Compound, Space group, Case, Theory, Remark, Computed VBM–CBM gap [eV], expt.
LuYSi2O7, C2, (001)-plane biaxial strain: -0.75%, PBE0@PBE, -, 7.49, -
ordered Ge0.125Si0.875, Cm, -, GFN1-xTB (tight binding), -, 0.42, -
ZnHgNCl, P3m1, fixed CdZnNCl cell, PBE+D3(BJ), -, 0.00, -
ordered In0.5Al0.5As, P3m1, -, HSE06@PBE, -, 1.26, -
barium metastannate, Imma, uniaxial strain ε = +0.8% along [001], rSCAN, -, 1.59, "unstrained BaSnO3 (perovskite, Pm-3m): band gap 3.1 eV"
zinc-blende magnesium monoxide, -, -, GW (G0W0@PBE), -, 5.56, "MgO (rock-salt, Fm-3m): band gap 7.8 eV (approximate)"
B2CTe, P3m1, -, rev-vdW-DF2, -, 0.00, -
WMoSe3Te, P3m1, -1% biaxial strain in the (0001) plane, DFT-LDA, -, 0.33, -
Zr3CN, R-3, -, GGA-PBE, -, 0.00, -
CrMo2Ti3N6, P3m1, fixed Hf3Mo2CrN6 cell, r²SCAN, -, 0.00, -
CaMgNH, C2, -, LAK, -, 2.85, -
Al2SiO5, Cmcm, -, HSE06+D4, -, 7.56, "Al2SiO5 (Pnma): band gap 9.1 eV (single crystal, XPS valence edge plus core-level electron energy loss onset)"
HfZrPb2O6, P4/mmm, -, GGA-PBE, -, 2.36, -
gamma-sodium ferrite, -, P212121 starting geometry, HSE, not the ground state, 3.04, -
BiSbSeTe2, P21/m, (010)-plane biaxial strain: +0.8%, HSE06+D3(BJ), -, 0.41, -
monoclinic caustic soda, -, uniaxial strain ε = -2% along [100], GW (G0W0@PBE), -, 5.65, -
PbSi3C4, R3m, -, SCAN, -, 0.00, -
ordered In0.25Al0.75N, Cm, -, PBE0, -, 4.43, -
niobium dioxide fluoride, P4/mmm, -, PBE0@PBE, -, 3.66, "NbO2F (alloy, Pm-3m): band gap 3.2 eV"
lithium chloride, I4/mmm, -, GW (G0W0@PBE), -, 8.24, LiCl (Fm-3m): band gap 9.4 eV
ordered Al1.5Ga0.5S3, R3, uniaxial strain ε = +2.25% along [0001], GGA-PBEsol, -, 1.72, -
germanium(IV) oxide, I41/amd, -, GGA-PBE, -, 2.42, "GeO2 (rutile, P42/mnm): band gap 4.68 eV (10 K, optical absorption)"
ordered WS1.75Se0.25, P3m1, sheared by +1.8% between the [1-100] and [0001] axes, PBE0@PBE, -, 1.85, -
ordered CdS0.5Se0.5, P3m1, -, HSE, -, 1.76, -